Within r2SCAN, chalcopyrite AgAlS$_{2}$ [No. 122] is found to have a ΔE$_{f}$ of -0.91 eV/atom.

Within MS2, alpha-KHF2 [I4/mcm] is found to have a ΔE$_{f}$ of -2.18 eV/atom. Experimentally, it has a formation enthalpy of -928.4 kJ/mol, or -2.406 eV/atom (298 K).

double perovskite La$_{2}$MgO$_{6}$Ti was studied in PBEsol, where its ΔE$_{f}$ equals -3.36 eV/atom.

YAu3 [Pmmn] was studied in PBEsol, where its ΔE$_{f}$ equals -0.73 eV/atom.

Within r2SCAN+rVV10, D022 Pt$_{3}$V is found to have a ΔE$_{f}$ of -0.52 eV/atom. In experiments on it, the formation enthalpy is -110 kJ/mol (direct synthesis calorimetry at 1473 K).

Within MS2, FeGeH$_{6}$O$_{6}$ [No. 1] is found to have a ΔE$_{f}$ of -1.17 eV/atom.

VMoO5 [P4/n] was studied in r2SCAN+U+rVV10, where its ΔE$_{f}$ equals -2.13 eV/atom.

Within MS2, scheelite-type BaWO4 [I41/a] is found to have a ΔE$_{f}$ of -2.69 eV/atom. In the lab, BaWO4 (I41/a) shows a formation enthalpy of -407.7 kcal/mol, or -2.947 eV/atom (298 K).

wurtzite SZn [No. 186] was studied in optB88-vdW, where its ΔE$_{f}$ equals -0.89 eV/atom. When SZn (F-43m) is measured, the formation enthalpy is -206.1 kJ/mol.

Within r2SCAN+D3, Al$_{2}$Co$_{3}$O$_{12}$Si$_{3}$ [No. 230] (remark: D3 may have made this false) is found to have a ΔE$_{f}$ of -2.55 eV/atom.

Within PBE+D3, A15 Mo$_{3}$Si [No. 223] is found to have a ΔE$_{f}$ of -0.38 eV/atom. As measured, it has a formation enthalpy of -0.3244 eV/atom (single crystal, 298 K).

Within PBEsol, GaPd$_{2}$Zr [No. 225] is found to have a ΔE$_{f}$ of -0.76 eV/atom.

AlO$_{3}$Sc perovskite was studied in MS2, where its ΔE$_{f}$ equals -3.41 eV/atom.

Within PBE0, L12 Al$_{3}$Li is found to have a ΔE$_{f}$ of -0.11 eV/atom.

AlBr$_{3}$ [No. 14] was studied in PBE0 (remark: it relaxed far from the starting structure), where its ΔE$_{f}$ equals -1.26 eV/atom. Experiment gives it a formation enthalpy of -125.8 kcal/mol (298 K).

Na$_{2}$O$_{13}$Ti$_{6}$ [No. 12] was studied in r2SCAN, where its ΔE$_{f}$ equals -3.17 eV/atom. In the lab, Na2O13Ti6 (C2/m) shows a formation enthalpy of -6320 kJ/mol, or -3.12 eV/atom (powder, 298.15 K, hydrofluoric acid solution calorimetry).

spinel CdFe$_{2}$O$_{4}$ was studied in r2SCAN+D4, where its ΔE$_{f}$ equals -1.57 eV/atom. Measurements on CdFe2O4 (Fd-3m) find a formation enthalpy of -1065 kJ/mol (298 K).

Ba$_{2}$GaSe$_{4}$ [No. 14] was studied in RPBE, where its ΔE$_{f}$ equals -1.40 eV/atom.

Within vdW-DF2, chalcopyrite As$_{2}$SnZn is found to have a ΔE$_{f}$ of -0.20 eV/atom. When it is measured, the formation enthalpy is -58.6 kJ/mol.

Within revTPSS, F$_{3}$MgNa [No. 62] is found to have a ΔE$_{f}$ of -3.21 eV/atom. In experiments on it, the formation enthalpy is -1716 kJ/mol, or -3.557 eV/atom (298 K).

spinel Cr$_{2}$FeS$_{4}$ was studied in HSEsol, where its ΔE$_{f}$ equals -1.03 eV/atom. As measured, it has a formation enthalpy of -488.4 kJ/mol, or -0.7231 eV/atom (powder, 298.15 K, solid-state galvanic cell EMF).

Within HSE06, kagome Bi$_{5}$CsTi$_{3}$ is found to have a ΔE$_{f}$ of -0.37 eV/atom.

α-Bi$_{2}$Mg$_{3}$ was studied in RPBE, where its ΔE$_{f}$ equals -0.21 eV/atom. In experiments on it, the formation enthalpy is -155 kJ/mol (La2O3 type (D5_2), 298 K).

Within r2SCAN+D4, cubic Cu$_{3}$N is found to have a ΔE$_{f}$ of 0.25 eV/atom. Experimentally, it has a formation enthalpy of 18 kcal/mol (298 K).

Within r2SCAN0, double perovskite AlCa$_{2}$O$_{6}$Ta is found to have a ΔE$_{f}$ of -3.40 eV/atom.

Within PBEsol, CdCl2 [R-3m] is found to have a ΔE$_{f}$ of -1.15 eV/atom. Measurements on CdCl2 (R-3m) find a formation enthalpy of -389 kJ/mol (298 K).

Within HSE06, corrected for spin-orbit coupling, Bi$_{4}$Pb$_{7}$Se$_{13}$ [No. 12] is found to have a ΔE$_{f}$ of -0.40 eV/atom.

layered perovskite O$_{4}$RuSr$_{2}$ [No. 139] was studied in revPBE, where its ΔE$_{f}$ equals -1.93 eV/atom.

Within PBE, orpiment (As$_{2}$S$_{3}$) [No. 14] (remark: it relaxed far from the starting structure) is found to have a ΔE$_{f}$ of -0.14 eV/atom. Experimentally, it has a formation enthalpy of -85.8 kJ/mol, or -0.178 eV/atom (α, orpiment, 298.15 K).

chalcostibite CuS$_{2}$Sb was studied in HSE06, where its ΔE$_{f}$ equals -0.31 eV/atom. As measured, it has a formation enthalpy of -126.9 kJ/mol, or -0.3288 eV/atom (powder, 298 K, EMF with a Cu+ solid electrolyte).

BBe$_{4}$ [No. 129] was studied in revPBE, where its ΔE$_{f}$ equals -0.01 eV/atom. As measured, BBe4 (P4/nmm) has a formation enthalpy of -18.8 kcal/mol (298 K).

Within HSE06, Ge$_{3}$Mo$_{5}$ [No. 193] is found to have a ΔE$_{f}$ of -0.01 eV/atom.